First-principles data

| Crystal | Space group | Case | experimental value | Theory | Remark | Result |
|---|---|---|---|---|---|---|
| AgCr2Te4 | Fd-3m | - | - | r2SCAN meta-GGA | - | shear modulus 13 GPa; Young's modulus 36 GPa |
| dysprosium niobate (114) | I4_1/a, No. 88 | - | - | r2SCAN meta-GGA | - | surface energy 1.18 J/m² |
| zinc-blende cadmium selenide | F-43m, No. 216 | - | CdSe (P63mc): bulk modulus 53 GPa | r2SCAN meta-GGA | - | bulk modulus 52 GPa |
| PbCu2SiS4 | P3_221, No. 154 | - | PbCu2SiS4 (α, trigonal): density 5.0664 g/cm³ (calculated from X-ray cell) | DFT (PBEsol) | - | density 5.24 g/cm³; energy above competing phases 11 meV/atom |
| Ba2Cu2ZrS5 | C2/m, No. 12 | start: HSE06 | - | GW (G0W0 from HSE06) | - | theoretical band gap 0.92 eV |
| InS2 | C2/m | - | - | HSE06 hybrid DFT | - | theoretical band gap 1.63 eV |
| CdGa2Cl8 | Pc | (011) surface | - | r2SCAN+rVV10 | - | surface energy 0.16 J/m² |
| bismuth niobate | Cmc2_1, No. 36 | - | BiNbO4 (P-1): volume 13.55 Å³/atom (diffraction) | r2SCAN meta-GGA | - | volume 13.9 Å³ per atom |
| HfZr4C4 | I4/m, No. 87 | - | - | r2SCAN meta-GGA | - | energy of formation -0.94 eV per atom |
| BeCdSi2P4 (100) | I-4, No. 82 | - | - | r2SCAN meta-GGA | - | ionization potential 5.27 eV |
| Hf2MoTl (001) | P4/mmm, No. 123 | - | - | r2SCAN meta-GGA | on the Hf side of (001), with the saddle 0.27 eV below the gas | barrier to splitting gaseous NH3 in r2SCAN 0.00 eV |
| KNaCdO2 | C2/m, No. 12 | - | - | r2SCAN meta-GGA | - | density 4.04 g/cm³; energy above competing phases 22 meV/atom; cohesive energy 3.04 eV/atom |